DFT results

Compound & Symmetry & Method & Formation energy [eV/atom] & measured \\
\hline
ZnSi$_{2}$PN$_{5}$ & P2$_{1}$ & r2SCAN & -0.80 & - \\
Hf2BBi & P63/mmc & r2SCAN+rVV10 & -0.59 & - \\
Mn$_{2}$TiO$_{6}$ & P4$_{2}$/mnm & r2SCAN & -2.43 & - \\
BaNb$_{2}$O$_{6}$ (barium metaniobate) & Cm & r2SCAN & -3.06 & - \\
hexagonal indium nitride & - & r2SCAN & -0.10 & formation enthalpy -4.6 kcal/mol (wurtzite, 298 K) \\
Au3NbTe4 & Fmm2 & r2SCAN+rVV10 & -0.17 & - \\
CaPr$_{2}$YZn$_{2}$ & P4/mmm & r2SCAN & -0.22 & - \\
rutile-type rhodium dioxide & - & r2SCAN & -0.96 & formation enthalpy -244.9 kJ/mol (powder, 298.15 K, solid-state EMF cell) \\
Ag$_{4}$MoO$_{5}$ & I$\bar{4}$ & r2SCAN+U & -0.89 & - \\
rhombohedral LiSbP2S6 & R3 & r2SCAN & -0.52 & - \\
Cu$_{4}$BeZn$_{3}$ & P4/mmm & r2SCAN & -0.11 & - \\
BeMoO$_{4}$ (beryllium molybdate) & F$\bar{4}$3m & PBEsol & -2.25 & - \\
KW$_{2}$N$_{4}$ & Pmm2 & r2SCAN & -0.29 & - \\
Pb$_{3}$GeTe$_{3}$S & R3m & r2SCAN+rVV10 & -0.37 & - \\
Co20Si3B6 & Fm-3m & r2SCAN & -0.18 & - \\
Cu$_{2}$Ta$_{4}$O$_{11}$ & C2/c & PBEsol & -2.42 & - \\